Computed values

## BaSnTe2 (R-3m, rhombohedral), in the unit cell of SrSnTe2
HLE17 results
calculated minimum direct band gap: 1.854 eV

## InAl3N3P (Pm, monoclinic), (001) in-plane biaxial strain of -2.25%, no out-of-plane cell relaxation
hybrid DFT (HSE06) results
calculated minimum direct band gap: 0.774 eV

## KLaSi2O6 (Fm-3m)
hybrid DFT (HSE06) results
calculated minimum direct band gap: 4.836 eV

## MgZnO2 (Pmmn, orthorhombic), (100) in-plane biaxial strain of +1.5%, no out-of-plane cell relaxation
DFT-LDA results
calculated minimum direct band gap: 2.973 eV
experimental value: MgZnO2 (alloy, P63mc): band gap = 4.5 eV (film)

## rhombohedral potassium niobium oxide (R3m, rhombohedral), ε_biax = -2% in the (11-20) plane
QSGW results
calculated minimum direct band gap: 5.270 eV

## Cs2ScAlTe4 (C2, monoclinic), ε_biax = +2% in the (001) plane
rSCAN results
calculated minimum direct band gap: 2.284 eV

## Al2PAs (P3m1, trigonal), (0001) in-plane biaxial strain of +2.4%, no out-of-plane cell relaxation
DFT (r2SCAN) results
calculated minimum direct band gap: 2.132 eV

## YTlSSe (P-6m2, hexagonal)
B1WC results
calculated minimum direct band gap: 3.106 eV

## RbRhO2 (R-3m, rhombohedral)
DFT (PBEsol) results
calculated minimum direct band gap: 1.618 eV

## BeAg2PbTe3Se (P1, triclinic)
hybrid DFT (HSE06) results
remark: doubtful
calculated minimum direct band gap: 0.501 eV

## ZnCd3S2Te2 (Fmm2, orthorhombic)
HLE16 results
calculated minimum direct band gap: 1.675 eV

## KGeSb (P63mc)
HSEsol results
calculated minimum direct band gap: 0.708 eV

## B3P2Sb (P3m1, trigonal)
hybrid DFT (HSE06) results
calculated minimum direct band gap: 2.315 eV

## 4H-carborundum, (10-10) in-plane biaxial strain of +3%, no out-of-plane cell relaxation
hybrid DFT (HSE06) results
calculated minimum direct band gap: 4.239 eV
experimental value: unstrained SiC (cubic, F-43m): smallest direct gap = 6.0 eV (300 K)

## CaBiSe3 (C2/m), on the lattice of BaBiSe3
DD-PBE0+SOC results
calculated minimum direct band gap: 1.241 eV

## HgCd3S2Se2 (Pmm2)
GW (G₀W₀@r2SCAN) results
calculated minimum direct band gap: 1.070 eV

## RbZnSb (P-6m2), on the lattice of KZnSb
SCAN0 results
calculated minimum direct band gap: 2.065 eV

## AgSeO3 (P-1, triclinic)
HSE06+D3(BJ) results
calculated minimum direct band gap: 0.887 eV

## InAlSb2 (I-42d)
hybrid DFT (HSE06) results
calculated minimum direct band gap: 1.208 eV

## Al2NP (P3m1, trigonal), ε_biax = +1% in the (0001) plane
r2SCANh results
calculated minimum direct band gap: 0.857 eV

## HfTeHBr (R3m)
r2SCAN+D3(BJ) results
calculated minimum direct band gap: 2.145 eV

## Ga5P3Sb2 (I-4m2, tetragonal), in the unit cell of Al5P3Sb2
DFT (r2SCAN) results
calculated minimum direct band gap: 0.601 eV

## YO2 (C2/m, monoclinic)
DFT (r2SCAN) results
calculated minimum direct band gap: 4.598 eV

## InGaAlAs3 (Cm, monoclinic)
hybrid DFT (HSE06) results
calculated minimum direct band gap: 1.389 eV

## SOI2 (P21/m, monoclinic), in the unit cell of SOBr2
r2SCAN+D3(BJ)-ATM results
calculated minimum direct band gap: 1.144 eV

## RbAgC2 (P4/mmm, tetragonal)
DD-r2SCANH results
calculated minimum direct band gap: 5.057 eV

## Al4NP2As (Pmm2, orthorhombic)
HISS+SOC results
calculated minimum direct band gap: 1.870 eV

## KCuO (I4/mmm, tetragonal)
DFT (PBEsol) results
calculated minimum direct band gap: 1.341 eV

## BZO (BaZrO3) (R-3, rhombohedral)
DFT (PBEsol) results
calculated minimum direct band gap: 4.473 eV
experimental value: BaZrO3 (cubic perovskite, Pm-3m): smallest direct gap = 4.89 eV (UV-visible transmittance)

## In2Ga3AsP4 (R3m, rhombohedral)
DFT (r2SCAN) results
calculated minimum direct band gap: 0.677 eV

## CsNaPH (P3m1, trigonal), under an applied pressure of 1 GPa
QSGW results
calculated minimum direct band gap: 3.267 eV

## InGa6P7 (Imm2)
hybrid DFT (HSE06) results
calculated minimum direct band gap: 2.189 eV